First-principles data

Formula	Symmetry	Theory	Result	experiment
lithium nickel oxide	C2/m, no. 12	r2SCANh	computed direct band gap 1.17 eV; ρ 4.94 g/cm^3	LiNiO2 (R-3m): band gap 0.4 eV (powder); LiNiO2 (layered, R-3m): density 4.7 g/cm³
BiRbO$_{2}$	C2/c, no. 15	HSE06	computed direct band gap 3.06 eV	-
mercury(II) bromide iodide	Pmmn, no. 59	HSE06	computed direct band gap 1.98 eV	HgIBr (alloy, Cmc21): band gap 2.7 eV (approximate absorption edge from UV-vis diffuse reflectance)
CaGeSiO5	C2/c	r2SCAN	shear modulus G 68 GPa; Young modulus 179 GPa	-
V$_{2}$AgS$_{4}$	C2/m, no. 12	r2SCAN	V/N 20.0 A^3/atom	-
TaMnP	Pnma	PBE	magnetic moment 0.00 μ_B/atom	-
TiMnCl$_{4}$	C2/c, no. 15	r2SCAN+U	ρ 2.85 g/cm^3; signed distance to the hull of all other phases (positive above) 75 meV per atom	-
YLi$_{5}$O$_{4}$	Pmmn, no. 59	r2SCAN	V/N 11.4 A^3/atom	-
GdYb4O4	I4/m	r2SCAN	heat of formation -2.73 eV/atom	-
Li4CuCl5	P4/nmm	r2SCAN	computed band-gap energy 2.17 eV	-
Ca(OH)$_{2}$·2H$_{2}$O	Cm, no. 8	r2SCAN+rVV10	V/N 8.0 A^3/atom	-
Gd2AlBC2	R-3m	r2SCAN	maximum on-site magnetic moment 6.94 Bohr magnetons; spontaneous magnetization 0.00 T; Fermi-level spin polarization magnitude 0.0 %; E(lowest non-FM order) − E(FM) -4 meV per magnetic atom	-